Simulation summary

Mg$_{7}$MnAs$_{4}$ [#111] was studied in DFT-PBE, where its density equals 3.152 g/cm³, its mean distance to the nearest neighbour equals 2.642 Å, its lattice constant a equals 6.269 Å, its lattice constant c equals 7.035 Å and its mean distance from the Mg site to its first shell of neighbours equals 2.903 Å.

Within DFT-PBEsol, ferroelectric orthorhombic zirconium oxide is found to have a density of 6.079 g/cm³, a mean distance to the nearest neighbour of 2.065 Å, a lattice constant a of 5.257 Å, a lattice constant b of 5.050 Å, a lattice constant c of 5.071 Å and a shortest distance from Zr to another atom of 2.035 Å. Experiment gives it a = 5.26, b = 5.068, c = 5.077 Å (diffraction, on the paper's own axes). Experiment gives ZrO2 (monoclinic, P21/c) a density of 5.65 g/cm³.

Within DFT-PBE, calcium metaniobate [#225] is found to have a density of 4.331 g/cm³, a mean distance to the nearest neighbour of 2.067 Å, a lattice constant a of 7.903 Å and a mean distance from the Nb site to its 6 nearest neighbours of 1.976 Å. Experiment gives CaNb2O6 (Pbcn) a density of 4.76 g/cm³ (from XRD lattice parameters).

Within DFT (LDA), SrPbTiSnO$_{6}$ [#25] is found to have a density of 7.402 g/cm³, a mean distance to the nearest neighbour of 2.046 Å, a lattice constant a of 5.557 Å, a lattice constant b of 5.566 Å, a lattice constant c of 4.043 Å and a mean distance from the Pb site to its 12 nearest neighbours of 2.836 Å.

Within DFT-PBEsol, B1 sodium fluoride is found to have a density of 2.782 g/cm³, a mean distance to the nearest neighbour of 2.323 Å, a lattice constant a of 4.646 Å and a mean distance from the F site to its 6 nearest neighbours of 2.323 Å. Measurements on NaF (Fm-3m) find a density of 2.8021 g/cm³ (villiaumite, X-ray) and a = 4.62 Å (298 K, x-ray diffraction).

CGeSi$_{10}$ [#8] was studied in DFT-PBE, where its density equals 2.694 g/cm³, its mean distance to the nearest neighbour equals 2.228 Å, its lattice constant a equals 19.53 Å, its lattice constant b equals 3.754 Å, its lattice constant c equals 6.520 Å and its β of the conventional cell equals 109.5 °.

WZr$_{2}$TiSi$_{4}$ [#6] was studied in DFT-PBE, where its density equals 6.802 g/cm³, its mean distance to the nearest neighbour equals 2.540 Å, its lattice constant a equals 5.128 Å, its lattice constant b equals 3.775 Å, its lattice constant c equals 6.640 Å and its β of the conventional cell equals 90.62 °.

Within DFT-PBEsol, ScNO$_{4}$ [#141] is found to have a density of 3.587 g/cm³, a mean distance to the nearest neighbour of 1.501 Å, a lattice constant a of 6.525 Å, a lattice constant c of 5.347 Å and a mean distance from the N site to its 4 nearest neighbours of 1.378 Å.

MgPb$_{2}$S$_{2}$Se [#156] was studied in DFT-PBEsol, where its density equals 5.294 g/cm³, its mean distance to the nearest neighbour equals 2.648 Å, its lattice constant a equals 4.095 Å, its lattice constant c equals 12.56 Å and its mean distance from the Pb site to its 4 nearest neighbours equals 2.881 Å.

Within DFT-r2SCAN, AlB2-type MgB2 [P6/mmm] is found to have a density of 2.671 g/cm³, a mean distance to the nearest neighbour of 2.010 Å, a lattice constant a of 3.064 Å, a lattice constant c of 3.512 Å and a mean distance from the Mg site to its 12 nearest neighbours of 2.493 Å. In experiments on it, the density is 2.57 g/cm³ (hexagonal, 298 K) and a = 3.088, c = 3.521 Å (X-ray diffraction).

PbSb$_{4}$Te$_{7}$ [#164] was studied in PBE+D3(BJ), where its density equals 6.901 g/cm³, its mean distance to the nearest neighbour equals 3.063 Å, its lattice constant a equals 4.320 Å, its lattice constant c equals 23.64 Å and its mean distance from the Sb site to its 6 nearest neighbours equals 3.084 Å. In the lab, it shows a = 4.306, c = 24.017 Å (trigonal).

Within DFT-PBEsol, NBT [#99] is found to have a density of 5.769 g/cm³, a mean distance to the nearest neighbour of 1.959 Å, a lattice constant a of 5.403 Å, a lattice constant c of 4.178 Å and a shortest distance from Bi to another atom of 2.290 Å. Measurements on Na0.5Bi0.5TiO3 (alloy, rhombohedral perovskite, R3c) find a density of 6.01 g/cm³ (ceramic, X-ray density, powder XRD Rietveld).

Bi$_{2}$PbSnO$_{6}$ [#148] was studied in DFT-PBEsol, where its density equals 8.589 g/cm³, its mean distance to the nearest neighbour equals 2.174 Å, its lattice constant a equals 6.242 Å, its lattice constant c equals 14.44 Å and its mean distance from the Bi site to its 6 nearest neighbours equals 2.392 Å.

ordered In$_{0.125}$Ga$_{0.875}$As [#156] was studied in DFT (LDA), where its density equals 5.488 g/cm³, its mean distance to the nearest neighbour equals 2.444 Å, its lattice constant a equals 3.990 Å, its lattice constant c equals 26.38 Å and its mean distance from the As site to its 4 nearest neighbours equals 2.454 Å.

C15 LuAl$_{2}$ was studied in DFT-r2SCAN, where its density equals 6.656 g/cm³, its mean distance to the nearest neighbour equals 2.880 Å, its lattice constant a equals 7.702 Å and its mean distance from the Lu site to its 16 nearest neighbours equals 3.229 Å. Experiment gives it a density of 6.552 g/cm³ (X-ray density) and a = 7.742 Å (Cu2Mg type).

CoGa$_{3}$ [#136] was studied in DFT-PBEsol, where its density equals 7.282 g/cm³, its mean distance to the nearest neighbour equals 2.350 Å, its lattice constant a equals 6.193 Å, its lattice constant c equals 6.377 Å and its mean distance from the Ga site to its first shell of neighbours equals 2.402 Å. In the lab, CoGa3 (P42/mnm) shows a = 6.26, c = 6.48 Å (CoGa3 type, tP16).